Crystal, Space group, System, experiment, Method, Remark, Result
Zn2SeTe, P-4m2, "Sb_Te, site fraction 1/8", -, DFT (PBEsol), -, "a 4.137 Å; c-axis lattice parameter 5.859 Å; ⟨d_NN⟩ (dopant site, 4-fold coordination) 2.553 Å; ΔV/V (per-atom volumes) -0.176 %"
Zn2Hg3CdTe6, P1, -, -, Stillinger-Weber (force field), -, bulk elastic modulus 46 GPa
Ge4I5Br3, -, sheet, -, PET-OMAD-S (machine-learned potential), doubtful: the cell and its end members may not have kept one structure, enthalpy of mixing from the two-dimensional end members GeI2 and GeBr2 of the same structure type 2.152 meV per atom
Si6GeCSn4, C2, -, -, PET-OMAD-S (machine-learned potential), -, ΔE_f 0.3 eV per atom
In2Au(100) surface, P4/nmm, 5.3 Å thick film, -, PET-OMat-S (machine-learned potential), -, E_surf 0.5 J/m²
B4N3P, R-3m, "two-dimensional structure, layer number N = 1", -, PET-MAD-S 1.6+D3(BJ) (machine-learned potential), -, cleaving energy 0.3 J/m²
GaAl2As3(11-20) surface, P3m1, 4.0 Å thick film, -, DFT (PBEsol), -, mean nearest-neighbour distance 2.404 Å; height difference between the highest and lowest nuclei in the film 2.505 Å; separation of the closest pair of atoms 2.400 Å
MgNa4Te2BrCl, I4mm, -, -, DFT (PBE), doubtful, average ε_∞ 4.784
NbTa(010) surface, Cmmm, 13.9 Å thick film, -, PET-MAD-S 1.6 (machine-learned potential), -, E_surf 2.3 J/m²
SnGeBi4Te8, C2/m, "two-dimensional structure, layer number N = 1", -, HSE06@PBE, -, ionization potential 5.1 eV
ZrHfGeSiO8, Pm, -, -, SevenNet-l3i5+D3(BJ) (machine-learned potential), -, ΔE_f -2.7 eV per atom
AlBN2, -, two-dimensional structure, -, rSCAN, doubtful: the cell and its end members may not have kept one structure, enthalpy of mixing from the two-dimensional end members BN and AlN of the same structure type 301.8 meV per atom
NiCoFe, Imm2, -, -, DFT (PBE), -, "near-Fermi-level density of states (DOS, window half-width ≈ 0.2 eV) 1.133 states/eV per atom; mean Fermi speed 2.449 10⁵ m/s; spin polarisation near the Fermi level -72.42 %; highest spin magnetic moment among all atomic sites 2.582 Bohr magnetons"
B1 niobium carbide(001) surface, -, 4.5 Å thick film, -, DFT (PBEsol), -, "near-Fermi-level density of states (DOS, window half-width ≈ 0.2 eV) 0.334 states/eV per atom"
InAl2Sb3, P3m1, "(11-20) surface, 6.7 Å film", -, DFT (PBEsol), -, E_surf 0.6 J/m²
Mn2SmSi2, I4/mmm, "As_Si, site fraction 1/10", -, DFT (PBEsol), -, "a 3.874 Å; c-axis lattice parameter 10.45 Å; ⟨d_NN⟩ (dopant site, 5-fold coordination) 2.434 Å; ΔV/V (per-atom volumes) 0.246 %"
palladium, -, -, volume = 14.71 Å³/atom (diffraction), MEAM (force field), -, volume per atom 15 Å3/atom
zinc-blende TiC, F-43m, "(110) surface, 11.6 Å film", -, HSE06 hybrid DFT, -, ionization potential 3.9 eV
WMoSe2Te2, P3m1, "neutral H interstitial, 24-atom cell", -, rev-vdW-DF2, -, maximum host-atom displacement Δr_max 0.057 Å
aluminum diboride, P6/mmm, -, -, WC, -, "near-Fermi-level density of states (DOS, window half-width ≈ 0.2 eV) 0.124 states/eV per atom"
high-pressure rhombohedral KO3Cl, -, -, "KO3Cl (P21/m): static permittivity = 5.1 (298 K, at 2 MHz)", r2SCAN+D3(BJ)-ATM, -, total (electronic + ionic) dielectric constant 5
Pb6Sn2Se5TeS2, Pm, -, -, DFT (PBEsol), -, mass density 7.670 g cm⁻³; mean nearest-neighbour distance 2.935 Å; a 8.575 Å; b 4.278 Å; c-axis lattice parameter 12.20 Å; lattice parameter β (conventional cell) 90.32 °
Sr2LiNaH6, Fm-3m, -, -, DFT (PBE), -, volume per atom 12 Å3/atom
barium zinc oxysulfide, Cmcm, -, "volume = 19.47 Å³/atom (240 K, diffraction)", MACE-MPA-0 (machine-learned potential), -, volume per atom 20 Å3/atom